Calculated properties

Compound, Symmetry, Case, lab value, Theory, Remark, Result
V2Fe3Si, P63/mmc, "titanium atom occupying a vanadium lattice site, 1 in 12", -, r2SCAN, "doubtful: the cells may be in different spin or electronic states, so their differences needn't come from the stated change", spin polarization ratio near the Fermi energy 28.76 %; cell spin magnetic moment 33.97 μ_B; maximum site-projected spin moment 2.079 μ_B
IrPd7, Fm-3m, "cobalt atom occupying an iridium lattice site, 1 in 4", -, PBEsol, -, spin polarization ratio near the Fermi energy -5.62 %; cell spin magnetic moment 3.088 μ_B; maximum site-projected spin moment 2.062 μ_B
EuCdSn, P63mc, "(10-10) surface, 8.5 Å film", -, HISS, -, spin polarization ratio near the Fermi energy 36.00 %; maximum site-projected spin moment 7.086 μ_B
CoSeBr, Pmmn, -, -, r2SCAN, doubtful, spin polarization ratio near the Fermi energy 38.94 %
L10 PtMn, -, "ruthenium atom occupying a manganese lattice site, 1 in 16", -, HSE06, -, spin polarization ratio near the Fermi energy -0.42 %; cell spin magnetic moment 1.72 μ_B; maximum site-projected spin moment 4.276 μ_B
TaRu2Fe, Fm-3m, "neutral vacant ruthenium site, 32-atom cell", -, PBEsol, -, spin polarization ratio near the Fermi energy -17.17 %; cell spin magnetic moment 34.7 μ_B; maximum site-projected spin moment 3.208 μ_B
FePd3Cu(110), Cmcm, 7.6 Å film, -, r2SCAN+rVV10, doubtful, spin polarization ratio near the Fermi energy -37.91 %
FeCo3Ga2(101), P4/mmm, 5.4 Å film, -, r2SCAN, doubtful, spin polarization ratio near the Fermi energy -15.36 %
NiAu, P4/nmm, "(110) surface, 8.0 Å film", -, PBEsol, doubtful, spin polarization ratio near the Fermi energy -69.58 %
L21 MnCu2Al(110), -, 6.2 Å film, -, r2SCAN, doubtful, spin polarization ratio near the Fermi energy -1.13 %
Li6FeCl8 Suzuki phase, -, "bromine atom occupying a chlorine lattice site (6-fold site), 12.5% Br", -, SCAN+rVV10, -, spin polarization ratio near the Fermi energy -100 %; cell spin magnetic moment 4 μ_B; maximum site-projected spin moment 3.604 μ_B
MoNi14Ge, P4/mmm, -, -, r2SCAN, "doubtful: the average over energy may be far from the value at the Fermi level itself, and can even change the other way", spin polarization ratio near the Fermi energy -54.19 %
Ti2ZrMoSe8, C2/m, -, -, HSE06, "doubtful: differences from other cells or methods may come from unequal k-meshes, smearings or other settings", spin polarization ratio near the Fermi energy 65.16 %
tetrataenite (FeNi), -, "(110) surface plane, 10.5 Å film", -, PBEsol, doubtful, spin polarization ratio near the Fermi energy -49.94 %
normal spinel nickel aluminum oxide, -, "zinc atom occupying an aluminum lattice site, 1 in 16", -, r2SCAN+rVV10, -, spin polarization ratio near the Fermi energy -97.20 %; cell spin magnetic moment 17 μ_B
MnCo3Ga4, P4/mmm, "(110) surface, 5.9 Å film", -, HSE06, doubtful, spin polarization ratio near the Fermi energy 0.96 %
CoCu8(001), I4/mmm, 5.3 Å film, -, HSE06, -, spin polarization ratio near the Fermi energy -0.77 %; maximum site-projected spin moment 1.976 μ_B
ErTl(110), Pm-3m, 10.6 Å film, -, PBEsol, -, spin polarization ratio near the Fermi energy -86.89 %; maximum site-projected spin moment 2.425 μ_B
UPtGa5, P4/mmm, -, "ordered moment = 0.24 μB (for U, neutron diffraction)", r2SCAN, not the ground state; doubtful, spin polarization ratio near the Fermi energy 20.52 %; maximum site-projected spin moment 2.073 μ_B
MnFeAs(110), F-43m, 3.8 Å film, -, PBEsol, "doubtful: the average over energy may be far from the value at the Fermi level itself, and can even change the other way", spin polarization ratio near the Fermi energy 40.90 %
MnPt3(0001), P63/mmc, 4.5 Å film, -, PBEsol, doubtful, spin polarization ratio near the Fermi energy 3.46 %
L12 VPd3(111), -, 11.1 Å film, -, r2SCAN, -, spin polarization ratio near the Fermi energy 55.44 %; maximum site-projected spin moment 2.138 μ_B
MnPd3Au2Ni6, Pmm2, -, -, PBEsol, -, spin polarization ratio near the Fermi energy -39.33 %
Heusler Co2MnGa, -, "rhenium atom occupying a gallium lattice site, 25% Re", -, r2SCAN, "doubtful: the average over energy may be far from the value at the Fermi level itself, and can even change the other way", spin polarization ratio near the Fermi energy 33.21 %
CsCl-type VRu, -, "manganese atom occupying a vanadium lattice site, 1 in 16", -, r2SCAN+rVV10, -, spin polarization ratio near the Fermi energy 54.51 %; maximum site-projected spin moment 3.857 μ_B
Ag5Cu3, C2/m, "cobalt atom occupying a copper lattice site (12-fold site), 1 in 9", -, HSE06, -, spin polarization ratio near the Fermi energy -1.75 %; cell spin magnetic moment 1.977 μ_B; maximum site-projected spin moment 2.001 μ_B
full-Heusler Co2FeSi, -, "palladium atom occupying a silicon lattice site, 1 in 8", -, PBEsol, doubtful, spin polarization ratio near the Fermi energy -57.87 %
hexagonal gadolinium trihydride, P-3c1, "neutral vacant hydrogen site (5-fold site), 24-atom cell", -, PBEsol, doubtful, spin polarization ratio near the Fermi energy -52.94 %
FePtPdNi5, Amm2, "zinc atom occupying a platinum lattice site, 1 in 4", -, PBEsol, "doubtful: the average over energy may be far from the value at the Fermi level itself, and can even change the other way", spin polarization ratio near the Fermi energy -47.05 %
Sc2Mn2CSi2, I4/mmm, -, -, r2SCAN, -, spin polarization ratio near the Fermi energy 4.23 %; maximum site-projected spin moment 1.009 μ_B
infinite-layer SrCuO2, P4/mmm, "chromium atom occupying a copper lattice site, 1 in 8", -, r2SCAN, -, spin polarization ratio near the Fermi energy 33.14 %; cell spin magnetic moment 4.495 μ_B
Mg6MnGa2(10-10), P-62m, 13.9 Å film, -, PBEsol, not the ground state; doubtful, spin polarization ratio near the Fermi energy -37.29 %